DFT results

| Compound | Space group | Functional | Cell volume per atom [Å3/atom] | measured |
|---|---|---|---|---|
| MoO3 | Pc | r²SCAN+U | 13.3 | MoO3 (Pnma): volume 12.69 Å³/atom (diffraction) |